Computed values

Formula  Symmetry  System  Theory  Result  experiment
Ti3In  I4/mmm, No. 139  -  r²SCAN  length of lattice vector a 4.052 angstrom; c-axis lattice parameter 8.771 angstrom; density ρ 5.961 g/cm^3; average distance from each atom to its closest neighbor 2.865 angstrom  -
CdSn2ZnTe4  C2/m, No. 12  -  r²SCAN  length of lattice vector a 14.34 angstrom; length of lattice vector b 4.340 angstrom; c-axis lattice parameter 7.537 angstrom; density ρ 6.660 g/cm^3; average distance from each atom to its closest neighbor 2.994 angstrom; angle β between the conventional lattice vectors a and c 100.3 degrees  -
SrMgIn4Pd2  Immm  -  r²SCAN  length of lattice vector a 4.371 angstrom; length of lattice vector b 8.032 angstrom; c-axis lattice parameter 10.53 angstrom; density ρ 7.043 g/cm^3; average distance from each atom to its closest neighbor 2.747 angstrom  -
Na3TeF  Pm-3m, No. 221  -  r²SCAN  length of lattice vector a 4.668 angstrom; density ρ 3.520 g/cm^3; average distance from each atom to its closest neighbor 2.527 angstrom; d_min(F–first shell) 2.334 angstrom; maximum distance from F to its first-shell neighbors 2.334 angstrom  a = 4.703 Å (powder, X-ray diffraction)
LaZrCo2Si2  P-3m1, No. 164  -  r²SCAN  length of lattice vector a 4.149 angstrom; c-axis lattice parameter 7.121 angstrom; density ρ 6.324 g/cm^3; average distance from each atom to its closest neighbor 2.588 angstrom; d_min(Zr–first shell) 2.610 angstrom; maximum distance from Zr to its first-shell neighbors 2.818 angstrom  -
ScZnIn2  P4/mmm, No. 123  -  r²SCAN  length of lattice vector a 4.350 angstrom; c-axis lattice parameter 4.280 angstrom; density ρ 6.970 g/cm^3; average distance from each atom to its closest neighbor 3.051 angstrom  -
Zr4RuCu  Cmmm, No. 65  biaxially strained by -0.5% in the (100) plane  r²SCAN  length of lattice vector a 4.650 angstrom; length of lattice vector b 10.71 angstrom; c-axis lattice parameter 4.599 angstrom; density ρ 7.679 g/cm^3; average distance from each atom to its closest neighbor 2.820 angstrom; d_min(Zr–first shell) 2.815 angstrom  -
Au4Si  I-42m, No. 121  -  r²SCAN  length of lattice vector a 5.705 angstrom; c-axis lattice parameter 5.537 angstrom; density ρ 15.04 g/cm^3; average distance from each atom to its closest neighbor 2.493 angstrom  -
Hf2PdSi2  Immm, No. 71  -  r²SCAN  length of lattice vector a 3.790 angstrom; length of lattice vector b 5.374 angstrom; c-axis lattice parameter 8.091 angstrom; density ρ 10.47 g/cm^3; average distance from each atom to its closest neighbor 2.534 angstrom; mean separation ⟨d⟩ between hafnium and its 15 closest neighbors 3.064 angstrom  -
InAl3P3As  Pmm2, No. 25  -  r²SCAN  length of lattice vector a 3.980 angstrom; length of lattice vector b 3.981 angstrom; c-axis lattice parameter 11.27 angstrom; density ρ 3.381 g/cm^3; average distance from each atom to its closest neighbor 2.413 angstrom; d_min(In–first shell) 2.531 angstrom  -
Fr2AsOF5  I4mm, No. 107  -  r²SCAN  length of lattice vector a 6.383 angstrom; c-axis lattice parameter 9.622 angstrom; density ρ 5.354 g/cm^3; average distance from each atom to its closest neighbor 2.096 angstrom; average F nearest-neighbor distance 1.810 angstrom  -
La2PtPdP2  P-6m2, No. 187  biaxially strained by -2% in the (0001) plane  r²SCAN  length of lattice vector a 4.163 angstrom; c-axis lattice parameter 8.295 angstrom; density ρ 8.552 g/cm^3; average distance from each atom to its closest neighbor 2.659 angstrom; d_min(Pt–first shell) 2.404 angstrom; maximum distance from Pt to its first-shell neighbors 2.404 angstrom  -
ScAgGa  P-6m2, No. 187  -  r²SCAN  length of lattice vector a 4.480 angstrom; c-axis lattice parameter 3.170 angstrom; density ρ 6.707 g/cm^3; average distance from each atom to its closest neighbor 2.735 angstrom  -
alpha-oxygen (O)  -  -  HSE06+D3  length of lattice vector a 6.045 angstrom; length of lattice vector b 3.436 angstrom; c-axis lattice parameter 4.319 angstrom; density ρ 1.409 g/cm^3; average distance from each atom to its closest neighbor 1.209 angstrom; angle β between the conventional lattice vectors a and c 122.8 degrees  density 1.53 g/cm³ (α, crystallographic)
B2 LuZn  -  -  r²SCAN  length of lattice vector a 3.460 angstrom; density ρ 9.635 g/cm^3; average distance from each atom to its closest neighbor 2.996 angstrom  a = 3.491 Å (CsCl type, 298 K)
β-Cu2HgI4  -  +3% [001] uniaxial strain  HSE  length of lattice vector a 6.117 angstrom; c-axis lattice parameter 12.99 angstrom; density ρ 5.704 g/cm^3; average distance from each atom to its closest neighbor 2.674 angstrom; d_min(I–first shell) 2.646 angstrom; maximum distance from I to its first-shell neighbors 2.841 angstrom  unstrained Cu2HgI4 (tetragonal (red), I-42m): density 6.116 g/cm³; unstrained Cu2HgI4 (β (low-temperature, tetragonal), I-42m): a = 6.09 Å (X-ray diffraction)